compound, symmetry, theory, volume [Å³/atom], experiment
tetragonal BaAgAu2Zn, No. 119, HSE12s+SOC, 24.1, -
α-cadmium diphosphide, -, r2SCAN+D3(BJ), 23.0, volume 23.07 Å³/atom (diffraction)